When ClNbO8Pb2Se2 (monoclinic) is measured, the band gap is 3.67 eV. ClNbO$_{8}$Pb$_{2}$Se$_{2}$ in P2$_{1}$ (geometry: r2SCAN) was studied in LC-ωPBE, where its computed band gap equals 8.75 eV.
Within optB88-vdW, Mn$_{3}$Sn in P6$_{3}$/mmc is found to have a longitudinal speed of sound of 4.67 km/s, a transverse speed of sound of 2.45 km/s and a Debye temperature of 333 K.
Within r2SCAN+D4, LaOs4Sb12 in Im-3 is found to have a volume of 23.9 Å³/atom.
Experimentally, ThO2 (Fm-3m) has a volume of 14.63 Å³/atom (diffraction). ThO2 in Fm-3m was studied in PBE0, where its volume equals 14.5 Å³/atom.
In experiments on As2CuO4 (P42/mbc), the net moment is 0.15 μB/atom (at 1.85 K, by SQUID magnetometry, on randomly oriented crystals). As$_{2}$CuO$_{4}$ in P4$_{2}$/mbc was studied in AM05 (remark: in its own antiferromagnetic order), where its magnetic moment equals 0.00 μB/atom.
As measured, CdCl2 (R-3m) has a band gap of 6.4 eV (single crystal, near-normal-incidence reflectance). Within G0W0 from HSE06, CdCl$_{2}$ in R-3m (cell and ions relaxed in r2SCAN+rVV10) is found to have a computed band gap of 6.23 eV.
Within OFR2, C40 TaSi2 in P6422 is found to have a magnetic moment of 0.00 μB/atom.
K2Hg(CN)4 in Fd-3m was studied in HSE06, where its bulk modulus equals 16 GPa.
Experimentally, NbFe2 (P63/mmc) has a = 4.837, c = 7.885 Å (MgZn2 type, X-ray diffraction). C14 Laves phase NbFe2 in P63/mmc was studied in r2SCAN, where its lattice constant c equals 7.949 Å.
B$_{8}$Ce$_{15}$N$_{25}$ in R-3c was studied in HSEsol, where its formation energy equals -1.54 eV/atom.
orthorhombic CaGeO$_{3}$ perovskite was studied in r2SCAN0, where its computed band gap equals 5.33 eV.
Experiment gives CdSb (Pbca) a = 6.47 Å (300 K, on the paper's own axes). CdSb in Pbca was studied in BLYP, where its lattice constant a equals 6.892 Å, its lattice constant b equals 8.568 Å and its lattice constant c equals 8.967 Å.
Experiment gives SrGeO3 (C2/c) a volume of 15.91 Å³/atom (293 K, diffraction). SrGeO3 in Pm-3m was studied in vdW-DF2, where its volume equals 12.2 Å³/atom.
Experimentally, AgCl (Fm-3m) has a longitudinal speed of sound of 3.132 km/s (rock salt, 293 K, Hill average of single-crystal constants, ultrasonic pulse), a transverse speed of sound of 1.194 km/s (rock salt, 295 K, Hill average of single-crystal elastic constants, ultrasonic pulse) and a Debye temperature of 180 K (calorimetric, Debye fit near T = 0.3 theta). Within PBE, B1 AgCl is found to have a longitudinal speed of sound of 3.08 km/s, a transverse speed of sound of 1.13 km/s and a Debye temperature of 136 K.
As measured, CsCeCdSe3 (Cmcm) has a band gap of 2.4 eV (orthorhombic). Within PBE+D3, CsCeCdSe3 in Cmcm is found to have a computed least direct gap of 0.23 eV.
In the lab, OsSi (P213) shows a band gap of 0.34 eV (direct). Within B3LYP, FeSi-type OsSi in P2$_{1}$3 (geometry: r2SCAN) is found to have a computed least direct gap of 1.55 eV.